BaYb2Mo4O16 in C2/c
functional: DFT-r2SCAN
formation energy: -2.63 eV/atom

C6H8CuIN2 in P21/c
functional: r2SCAN+rVV10
formation energy: -0.09 eV/atom

Rb2PaI5F in #107
functional: r2SCAN+rVV10
formation energy: -1.79 eV/atom

PdAuZn5 in #123
functional: DFT-r2SCAN
formation energy: -0.23 eV/atom

KTlZnBr4 in #11
functional: r2SCAN+rVV10
formation energy: -1.30 eV/atom

W13Mo3 in #38
functional: DFT-r2SCAN
formation energy: 0.00 eV/atom

CrMnRhGa in F-43m
functional: DFT-r2SCAN
formation energy: -0.44 eV/atom

Y4AgTe2Se in #10
functional: r2SCAN+rVV10
formation energy: -1.35 eV/atom

CaNiPtO4 in #74
functional: r2SCAN+U
formation energy: -1.63 eV/atom

NaCa2LaS4 in #10
functional: DFT-r2SCAN
formation energy: -2.27 eV/atom

Ti3Co2Pt in #123
functional: DFT-r2SCAN
formation energy: -0.56 eV/atom

Y3Al2 in #127
functional: DFT-r2SCAN
formation energy: -0.37 eV/atom
experimental value: Y3Al2 (P42/mnm): formation enthalpy -234.4 kJ/mol (Calvet calorimetry)